Cs$_2$K$_2$Mg$_4$SbAs$_3$ (I4mm), +1.5% (001) biaxial strain by hybrid DFT (HSE06) → calculated band gap 1.60 eV
In2S2Se (R-3m) by r²SCAN+D3(BJ) → softest optical mode frequency at q = 0 (negative if unstable) -50.40 cm⁻¹
HfS$_2$ (hafnium sulfide) (R$\bar{3}$m) by rVV10 → average volume per atom 23.2 Å³/atom
Ba$_2$AuO$_4$ (barium gold oxide) (I4/mmm) by DFT-PBEsol → electron-phonon resistivity at 300 K 43.2 μΩ·cm
KIrTe$_2$ (potassium iridium telluride) (P$\bar{3}$m1) by SG4 → E$_{form}$ -0.50 eV per atom
Sr-La-Ag-In compound SrLaAgIn (F$\bar{4}$3m) by DFT (LDA) (remark: without LO-TO splitting) → maximum zone-center phonon frequency (no LO-TO splitting) 127 cm⁻¹
Ba-Pd-Sn compound BaPdSn$_3$ (Fmm2) by DFT-PBEsol → D(E) averaged from about 0.4 eV below to about 0.4 eV above E$_F$ 0.386 states/eV per atom
K$_2$NaIrH$_6$ (potassium sodium iridium hydride) (Fm$\bar{3}$m), (110) in-plane biaxial strain of +1.6%, no out-of-plane cell relaxation by DFT-PBEsol (remark: without LO-TO splitting) → maximum zone-center phonon frequency (no LO-TO splitting) 2012 cm⁻¹
AlB2-type YSi$_2$, +1.2% uniaxial deformation along [1$\bar{1}$00] by hybrid DFT (HSE06) → average volume per atom 18.8 Å³/atom; vs measured: unstrained YSi2 (P6/mmm): volume = 17.53 Å³/atom (diffraction)
Ca-Sn compound CaSn$_2$ (P$\bar{3}$m1) by hybrid DFT (HSE06) (remark: without LO-TO splitting) → maximum zone-center phonon frequency (no LO-TO splitting) 167 cm⁻¹
LiBeZrAu (F-43m) by AM05+SOC → average volume per atom 15.0 Å³/atom
KRb2InCl6 (R-3, No. 148) by TPSSh → calculated band gap 4.95 eV
4H-ZnS (P6$_3$mc), shear strain of +4.5% between the [1$\bar{1}$00] and [11$\bar{2}$0] directions by B3PW91 → calculated band gap 3.61 eV; vs measured: unstrained ZnS (4H, P63mc): band gap = 3.85 eV
Sc$_4$Nb$_3$Se (scandium niobium selenide) (Cmmm) by rev-vdW-DF2 → E$_{form}$ 0.15 eV per atom
NbVW2 (F-43m) by SOGGA → average volume per atom 15.3 Å³/atom
TiTaInC (titanium tantalum indium carbide) (P6$_3$mc) by DFT (r2SCAN) → average volume per atom 15.2 Å³/atom
CdMgPtSb (cadmium magnesium platinum antimonide) (F$\bar{4}$3m) by r²SCAN+SOC → E$_{form}$ -0.08 eV per atom
CaMgSn$_2$O$_6$ (calcium magnesium tin oxide) (Imm2) by DFT-PBEsol (remark: doubtful) → hole eff. mass (directional harmonic avg.) 1.783 m_0
Zr-Rh-Pd compound ZrRh$_2$Pd (P4/mmm) by DFT (r2SCAN) → average volume per atom 15.4 Å³/atom
LiSr$_2$AgO$_4$ (lithium strontium silver oxide) (P4/mmm), -1.5% uniaxial deformation along [001] by hybrid DFT (HSE06) → a 5.710 Å, c 3.349 Å, ρ 5.385 g/cm³, mean distance to the closest neighbouring atom 2.157 Å, smallest first-neighbour distance of lithium 2.045 Å, longest center-to-vertex distance in the Li coordination polyhedron 2.045 Å
ScTaN$_2$O (Pmc2$_1$) by AM05 → E$_{form}$ -2.02 eV per atom
Ba$_2$IrZnN (barium iridium zinc nitride) (P4/mmm) by DFT-PBEsol (remark: without LO-TO splitting) → maximum zone-center phonon frequency (no LO-TO splitting) 823 cm⁻¹
Sc-Rh-Ag compound ScRhAg$_2$ (I4/mmm) by DFT-PBEsol → softest optical mode frequency at q = 0 (negative if unstable) 113.4 cm⁻¹, ρ$_{ab}$ (phonon-limited, 300 K) 15.67 μΩ·cm, e-ph resistivity at 300 K (I ∥ c) 9.651 μΩ·cm, EPC constant λ 0.200, mean free path l$_e$ of conduction electrons at 300 K 15.18 nm
Fr2CsBiH2F4 (I4/mmm) by hybrid DFT (HSE06) (remark: without LO-TO splitting) → maximum zone-center phonon frequency (no LO-TO splitting) 1238 cm⁻¹
Zr$_2$InAlC (zirconium indium aluminum carbide) (P4/mmm) by DFT-PBEsol → average volume per atom 17.0 Å³/atom
4H-SnS$_2$, at 2 gigapascals by DFT (LDA) → average volume per atom 20.6 Å³/atom
BaSbAsO6 (P312), at 4 GPa by DD-r²SCANH → calculated minimum direct energy gap 7.001 eV
CsLiSO4 (F-43m) by DFT-PBEsol (remark: doubtful: two programs disagree under PBEsol) → softest optical mode frequency at q = 0 (negative if unstable) 27.98 cm⁻¹
SrScSb (P4/nmm) by HSEsol → D(E) averaged from about 0.2 eV below to about 0.2 eV above E$_F$ 0.568 states/eV per atom
Sr$_2$CaTe$_3$ (strontium calcium telluride) (P$\bar{3}$m1) by hybrid DFT (HSE06) → CBM effective mass 0.34 m_0
CaCdSe$_2$ (calcium cadmium selenide) (R$\bar{3}$m) by SevenNet-l3i5 (machine-learned potential) → E$_{form}$ -1.23 eV per atom
PbO$_2$ (lead oxide) (I4/m), under uniaxial strain of -4.5% in the [110] direction, other dimensions fixed by DFT-PBEsol → ΔE vs. the undeformed cell 9.014 meV/atom, longitudinal stress in uniaxial tension (+) or compression (−) -3.627 GPa